With OFR2, we obtain for SrHg₂Sn₂ (space group P2₁/m, monoclinic) a density of states within about 0.2 eV of the Fermi level of 0.207 states/eV per atom.

With vdW-DF3-opt1, we obtain for Sn₂PtS₆ (space group P-3m1, trigonal) a volume of 21 Å³/atom.

With evGW0@r2SCAN, we obtain for La₃NbO₇ (space group Cmcm, orthorhombic) a theoretical smallest direct gap of 4.947 eV.

With PET-OMat-S (machine-learned potential), we obtain for HfTa₂Zn₃ (space group P4/mmm, tetragonal) (remark: doubtful: the cell is unstable against strain in DFT) an elastic constant C11 of 90.05 GPa, an elastic constant C12 of 201.5 GPa, an elastic constant C13 of 120.4 GPa, an elastic constant C33 of 188.5 GPa and an elastic constant C44 of 63.86 GPa.

Calculations on InSn₂TaO₆ (space group Fm-3m, cubic) with PBEsol yield a volume of 14 Å³/atom.

Calculations on YTaO₄ (space group P-4m2, tetragonal) (at 10 GPa) with HSE06@PBE yield a theoretical smallest direct gap of 4.855 eV. Experimentally, YTaO4 (C2/c) at ambient pressure has a band gap of 5.0 eV (transmittance).

With sX-LDA, we obtain for NiAs-type IrSn (at 6 GPa) a theoretical band gap of 0.0 eV.

Calculations on Li₂Ta₂SeO₃ (space group P3m1, trigonal) with PBEsol yield a lowest optical phonon at the zone centre (negative if imaginary) of -85.52 cm⁻¹.

Calculations on Cu₂CdSiO₂Te₂ (space group C2, monoclinic) with PBEsol yield an onset of strong absorption (10 per μm) of 1.807 eV, a reflectance at 589 nm of 38.03 %, a refractive index at 589 nm of 4.001, an extinction coefficient at 589 nm of 0.903, a refractive index at 193 nm of 1.592 and an extinction coefficient at 193 nm of 1.854.

Calculations on Ga₃AlTeSe₃ (space group P3m1, trigonal) (at 3 GPa) with HSE06+D3 yield a theoretical band gap of 1.2 eV.

With rVV10, we obtain for Rn (space group P6₃/mmc, hexagonal) a theoretical smallest direct gap of 4.302 eV.

With PBEsol, we obtain for Mn₅Al (space group Cmmm, orthorhombic) a density of states within about 0.2 eV of the Fermi level of 1.097 states/eV per atom, a spin polarisation near the Fermi level of 48.56 %, a shear modulus (Hill average) of 98.70 GPa, a Young's modulus (Hill average) of 256.4 GPa, a largest spin moment on one atom of 2.507 μB and a Poisson's ratio (Hill average) of 0.299.

Calculations on HgAsP (space group R3m, rhombohedral) with OFR2 yield a volume of 25 Å³/atom.

With SevenNet-0 (machine-learned potential), we obtain for CaRuO4 (space group I41/a) (remark: not the ground state) a volume of 13 Å³/atom.

Calculations on SrBiO₃ (space group C2/m, monoclinic) with r²SCAN yield an onset of strong absorption (10 per μm) of 1.390 eV, a reflectance at 589 nm of 11.33 %, a refractive index at 589 nm of 1.481, an extinction coefficient at 589 nm of 0.725, a refractive index at 193 nm of 2.092 and an extinction coefficient at 193 nm of 1.326.

With RPA@r2SCAN, we obtain for Mg₂GeO₄ (space group I4/mmm, tetragonal) an energy of formation of -2.2 eV/atom.

With MS0, we obtain for MgTcF6 (space group R-3) (at 10 GPa) a theoretical band gap of 0.0 eV.

With vdW-DF2, we obtain for HfCo₄Zn₂Ge (space group P4/mmm, tetragonal) (on the lattice of HfRu4Zn2Ge) a net moment of 0.1 μB/atom.

With r2SCAN+D3(BJ), we obtain for LiO2F (space group P42/ncm) a mean electron mass of 3.42 m_e.

Calculations on YScCO (space group P63mc) (on the lattice of YAlCO) with AM05 yield a theoretical smallest direct gap of 1.550 eV.

Calculations on CsNbS₃ (space group Amm2, orthorhombic) with RPA@r2SCAN (remark: doubtful: it includes the strain energy of another functional's geometry) yield an energy of formation of -1.2 eV/atom.

With MACE-MPA-0 (machine-learned potential), we obtain for Mg2SiS4 (space group P-3m1) a volume of 20 Å³/atom.

With LDA, we obtain for InGa₄P₂N₂Sb (space group Cm, monoclinic) (at 5 GPa) a theoretical band gap of 0.0 eV.

With r²SCAN, we obtain for ScGa3Al2N6 (space group C222) a shear modulus (Hill average) of 91.67 GPa, a Young's modulus (Hill average) of 236.9 GPa, a Poisson's ratio (Hill average) of 0.292, a longitudinal speed of sound in a polycrystal of 8.157 km/s and a transverse speed of sound in a polycrystal of 4.421 km/s.